Calculated properties

1. AgPt2Se4 in P2/m, No. 10: r2SCAN+rVV10 shear modulus 25 GPa, Young's modulus 68 GPa
2. rubidium hydrogen selenate in P212121, No. 19: r2SCAN+rVV10 bulk modulus 24 GPa
3. Mg2CdO3 in P-3m1, pH: 7: a Pourbaix diagram (r2SCAN, with tabulated energies of ions and oxides) driving force to decompose in water at pH 7 and 1.23 V 0.39 eV per atom, share of its atoms other than O and H that dissolve or leave as gas at pH 7 and 1.23 V 100 %, volume of the solids with oxygen that it turns into at pH 7 and 1.23 V, over its own 0.0
4. NbCu in Cmcm, No. 63: r²SCAN density 8.77 g/cm³, energy above competing phases 77 meV/atom, cohesive energy 5.09 eV/atom, states at Fermi level 0.62 per eV per atom
5. Na2Ga2GeS6 in Fdd2: DD-RSH-CAM with spin-orbit coupling calculated excess of the least direct gap over the band gap by DD-RSH-CAM 0.00 eV
6. KIO3 in R3c: HSE06 highest vibration at Γ, without the longitudinal shift, in HSE06 829 cm⁻¹, strength of the strongest infrared line in HSE06 1393 km/mol per formula unit, strength per volume of all the infrared lines in HSE06 22.51 km/mol per Å³, share of the strongest infrared line in the strength of all, in HSE06 67 %, frequency of the strongest infrared line in HSE06 760 cm⁻¹
7. ZrNb5C5 in C2/m: r²SCAN width of the hyperbolic range of photon energy 0.00 eV, chroma C* 6, lightness L* 77, redness a* -1, yellowness b* 6, least plasma energy over polarisations 3.02 eV
8. Mg5SeS4 in I4/mmm: strained cells' levels (r2SCAN, without spin-orbit coupling) electrons' deformation potential 1.8 eV
9. potassium chromite in R-3m, No. 166: r2SCAN+U density 4.25 g/cm³, energy above competing phases -66 meV/atom
10. sodium peroxide in Pm-3m, No. 221: r2SCAN, from the Fermi surface mean plasma frequency 4.82 eV
11. HfZr4N5 in I4/m: anisotropic Eliashberg theory in r2SCAN superconducting temperature by anisotropic Eliashberg theory in r2SCAN 13.6 K
12. η2-CuAl: r2SCAN, from the Fermi surface mean plasma frequency 6.71 eV
13. Al2GeO4 in Ama2: r²SCAN bulk modulus 61 GPa
14. CaFeF5 in P21/c, No. 14: r2SCAN+U volume 14.2 Å³ per atom [observed: volume = 14.11 Å³/atom (diffraction)]
15. CaV2(PO4)2F2 in C2, No. 5: r2SCAN+U (remark: without scattering by spins) lattice thermal conductivity along a at 300 K by the Boltzmann equation in r2SCAN+U 1.55 W/(m K), lattice thermal conductivity along b at 300 K by the Boltzmann equation in r2SCAN+U 1.58 W/(m K), lattice thermal conductivity along c at 300 K by the Boltzmann equation in r2SCAN+U 1.52 W/(m K), lattice thermal conductivity in its best direction at 300 K by the Boltzmann equation in r2SCAN+U 1.73 W/(m K), mean lattice thermal conductivity with one isotope of each element at 300 K by the Boltzmann equation in r2SCAN+U 1.59 W/(m K)
16. CaPb3Se4 in Pm-3m, No. 221, (310) facet: r2SCAN+rVV10 surface energy 0.50 J/m²